Crystal; Symmetry; Case; experimental value; Functional; Remark; Average volume per atom [Å^3/atom]
ZrSSe; P3m1; -2.4% uniaxial strain along [11-20]; -; GFN1-xTB (tight binding); doubtful: it relaxed to a cell whose proportions differ from the given one's by over 8%; 22.8
cubic K3Sb; -; -; volume 38.29 Å³/atom (diffraction); PBE+D3(BJ); -; 36.4
AlMoTi; No. 216; -; -; LAK; -; 19.6
S2SeZn3; No. 156; -; -; Stillinger-Weber (force field); -; 20.8
CdIn2Mg2O8Si; No. 8; -0.8% (001) biaxial strain; -; r2SCAN; -; 11.9
La3O9Sc2Ti; No. 65; -; -; r2SCAN; -; 13.1
ordered Na0.5Li0.5AsF6; No. 166; pressure: 6 GPa; -; PET-MAD-S 1.6 (machine-learned potential); -; 12.8
CGe4Si3; No. 8; -; -; GFN1-xTB (tight binding); -; 20.4
RhSb3; No. 204; -1.2% (001) biaxial strain; unstrained RhSb3 (Im-3): volume 24.59 Å³/atom (diffraction); MACE-MPA-0 (machine-learned potential); -; 25.2
BiIn3O6; No. 146; +2.4% (11-20) biaxial strain; -; PBE; -; 14.5
Cd2PtZn; No. 123; under uniaxial strain of -2% in the [001] direction; -; PBEsol; -; 17.2
Co4TiW; No. 216; under uniaxial strain of -2% in the [110] direction; -; EAM (force field); -; 12.8
O4SiZr; No. 141; -1.5% (001) biaxial strain; unstrained O4SiZr (I41/amd): volume 10.94 Å³/atom (diffraction); PBEsol; -; 10.7
Eu3Ni6Au2; Im-3m; -; -; PBE+U; -; 17.8
HfS4Sn; No. 156; -; -; PBE+D3(BJ); -; 22.2
Pt2Si3; No. 194; -2.25% (0001) biaxial strain; -; MACE-MPA-0 (machine-learned potential); -; 15.6
CoAg2Al; P3m1; -; -; PET-OMat-S (machine-learned potential); -; 15.4
MnNi6Pt; No. 225; +2.4% (111) biaxial strain; -; SevenNet-0 (machine-learned potential); -; 11.9
GaLiSe2; No. 46; -; GaLiSe2 (Pna21): volume 22.98 Å³/atom (diffraction); revPBE+D3(BJ); -; 22.1
B5GaN3Sb3; No. 187; -; -; rev-vdW-DF2; -; 15.6
GaIn5N6; No. 6; -; -; PBE; -; 15.3
MgPb2Sn2Te5; No. 99; -; -; r2SCAN; -; 31.6
B3Ga3N4Sb2; No. 156; -; -; rev-vdW-DF2; -; 14.8
Mo3ReS8; No. 187; -; -; PBE+D3(BJ); -; 17.1
NbO8Ti3; No. 12; -; -; SevenNet-l3i5 (machine-learned potential); -; 11.1
Co2Ge2Sm; No. 139; -; -; MACE-MPA-0 (machine-learned potential); -; 16.3
CoCu2Ni; No. 156; -3% (0001) biaxial strain; -; PET-OMat-S (machine-learned potential); -; 10.8
AsCNaTi2; No. 99; under uniaxial strain of -1.2% in the [100] direction; -; PBEsol; -; 19.0
Al2O3; No. 160; -0.75% (0001) biaxial strain; unstrained Al2O3 (R-3c): volume 8.47 Å³/atom (diffraction); PBEsol; -; 9.0
Ni2O5Sb; No. 141; -; -; PBE+U; -; 13.3
CrN2Ta; No. 25; -; -; RPBE; -; 9.8
O6Pb2SnTi; No. 99; -; -; PBEsol; -; 13.2